Computed values

Formula	Symmetry	Theory	Result	experiment
orthorhombic Gd2SnSe4	Fdd2, #43	r²SCAN	maximum magnetic moment on an individual atom 6.99 μB; magnetisation μ0M 0.00 T; energy of the lowest non-ferromagnetic order relative to the ferromagnetic state -2 meV per magnetic atom	-
cubic TlPF6	Pa-3, #205	r²SCAN	atomic volume 14.9 Å^3/atom	volume 15.64 Å³/atom (diffraction)
alpha-CrO(OH)	R3m, #160	GGA-PBE	net magnetization 0.00 Bohr magnetons per atom	-
monoclinic OsSbTe	P21/c, #14	r²SCAN+rVV10	atomic volume 22.2 Å^3/atom	-
orthorhombic LiFe2NbO6	Fdd2, #43	r²SCAN+U	maximum magnetic moment on an individual atom 3.94 μB; magnetisation μ0M 0.00 T; energy of the lowest non-ferromagnetic order relative to the ferromagnetic state -7 meV per magnetic atom	-
orthorhombic Ni9O10	Cmmm, #65	r²SCAN+U	maximum magnetic moment on an individual atom 1.69 μB; magnetisation μ0M 0.00 T; unsigned degree of spin polarisation at EF 0.0 %; energy of the lowest non-ferromagnetic order relative to the ferromagnetic state -47 meV per magnetic atom	-
rhombohedral Li5Be4N3	R-3m, #166	r²SCAN	shear modulus 30 GPa; Young modulus 77 GPa	-
orthorhombic W2MoReB4	Pmm2, #25	r²SCAN	atomic volume 10.2 Å^3/atom	-
tetragonal KMn2CuAs2	I4/mmm, #139	r²SCAN	heat of formation -0.43 eV per atom	-
orthorhombic WI2Cl2	Cmmm, #65	r²SCAN	atomic volume 31.5 Å^3/atom	-
K4Ra2SnAs4	Cmc21	r²SCAN+rVV10	heat of formation -0.81 eV per atom	-
tetragonal K3Nb(O2)4	I-42m, #121	r²SCAN	heat of formation -1.54 eV per atom	-